Calculated properties

[PBE] ordered Mg0.5Zn0.5O in Cm, monoclinic: length of lattice vector a = 11.87 Å, b lattice parameter = 3.303 Å, lattice parameter c = 5.677 Å, density = 4.117 g/cm³, average nearest-neighbor distance = 1.988 Å
[rev-vdW-DF2] ordered GeTe0.5Se0.5 in Pmc21, orthorhombic, uniaxial strain ∥ [100]: -2.4%: length of lattice vector a = 3.983 Å, b lattice parameter = 4.534 Å, lattice parameter c = 11.50 Å, density = 5.627 g/cm³, average nearest-neighbor distance = 2.629 Å, smallest first-neighbour distance of tellurium = 2.770 Å
[PBE+D3(BJ)] orthorhombic BaCl2 in Pnma, orthorhombic: length of lattice vector a = 7.841 Å, b lattice parameter = 4.727 Å, lattice parameter c = 9.436 Å, density = 3.954 g/cm³, average nearest-neighbor distance = 3.112 Å, shortest distance between barium and a neighbouring atom = 3.062 Å; vs experiment: a = 7.878, b = 4.731, c = 9.415 Å (diffraction, on the paper's own axes), density = 3.86 g/cm³ (α)
[PBE] Cd2HgTe3 in F222: length of lattice vector a = 6.633 Å, b lattice parameter = 6.636 Å, lattice parameter c = 19.87 Å, density = 6.137 g/cm³, average nearest-neighbor distance = 2.869 Å
[PBEsol] PbZrO3 in P4mm, tetragonal: length of lattice vector a = 4.105 Å, lattice parameter c = 4.251 Å, density = 8.029 g/cm³, average nearest-neighbor distance = 2.125 Å, smallest first-neighbour distance of zirconium = 1.962 Å, longest Zr–neighbour distance in the first coordination sphere = 2.289 Å; vs experiment: PbZrO3 (Pbam): density = 8.3 g/cm³
[PBE+U] Ca2V2CrO8 in C2/m, monoclinic: length of lattice vector a = 11.30 Å, b lattice parameter = 5.926 Å, lattice parameter c = 5.136 Å, interaxial angle β in the conventional cell = 111.2 °
[PBEsol] ScAlN2 in R3m: length of lattice vector a = 3.249 Å, lattice parameter c = 16.18 Å, density = 3.366 g/cm³, average nearest-neighbor distance = 1.948 Å, smallest first-neighbour distance of nitrogen = 1.896 Å, longest N–neighbour distance in the first coordination sphere = 2.123 Å
[PBEsol] Ge5SnSiC5 in Pm, monoclinic, uniaxial strain ∥ [010]: +0.5%: length of lattice vector a = 6.151 Å, b lattice parameter = 3.266 Å, lattice parameter c = 8.331 Å, density = 5.658 g/cm³, average nearest-neighbor distance = 1.932 Å, smallest first-neighbour distance of carbon = 1.561 Å
[PBE+D3(BJ)] Sb4OSe4Te in Cm: length of lattice vector a = 19.73 Å, b lattice parameter = 3.968 Å, lattice parameter c = 6.807 Å, density = 5.957 g/cm³, average nearest-neighbor distance = 2.639 Å, interaxial angle β in the conventional cell = 97.97 °
[PBEsol] Nb4O5S5 in P-1: length of lattice vector a = 5.384 Å, b lattice parameter = 6.154 Å, lattice parameter c = 9.988 Å, density = 3.215 g/cm³, average nearest-neighbor distance = 2.050 Å
[r²SCAN+D3(BJ)] Nb2SSe2Te in P3m1, trigonal, P3m1 configuration, 8% heteroatomic pairs: length of lattice vector a = 3.476 Å, lattice parameter c = 12.97 Å, density = 6.160 g/cm³, average nearest-neighbor distance = 2.588 Å
[LDA] ordered Sc0.75In0.25N in Pm-3m, cubic, at 5 GPa: length of lattice vector a = 4.447 Å, density = 5.774 g/cm³, average nearest-neighbor distance = 2.223 Å, smallest first-neighbour distance of nitrogen = 2.223 Å, longest N–neighbour distance in the first coordination sphere = 2.223 Å, dilatation ΔV/V = -2.162 %